[DFT (PBEsol)] Ag1 Cl6 Cs1 In1 K1 (P4_2/mmc, #131): volume = 27.5 Å³ per atom
[DFT (PBE)] As1 Ta1 (P6_3/mmc, #194): volume = 17.5 Å³ per atom
[PET-MAD-S 1.6 (machine-learned potential)] AlGaAs2 (Pmn21): volume = 22.9 Å³ per atom
[CHGNet 0.3.0 (machine-learned potential)] stishovite (SiO2) (P42/mnm), +1.5% uniaxial strain along [110]: volume = 8.1 Å³ per atom [expt.: unstrained SiO2 (P42/mnm): volume 7.77 Å³/atom (diffraction)]
[PET-OMat-S (machine-learned potential)] chalcopyrite CuInS2 (I-42d, #122): volume = 21.7 Å³ per atom [expt.: volume 21.04 Å³/atom (diffraction)]
[GFN1-xTB (tight binding)] Si4Ge3Sn (Cm), +0.8% uniaxial strain along [010]: volume = 23.9 Å³ per atom
[r2SCAN meta-GGA] C2 Ca3 Cd2 Hf3 (P-4m2, #115), biaxially strained by +1.5% in the (001) plane: volume = 21.6 Å³ per atom
[DFT (PBE)] ordered Al0.5Ga1.5O3 (Cm, #8), ε_[001] = -1%, uniaxial: volume = 10.6 Å³ per atom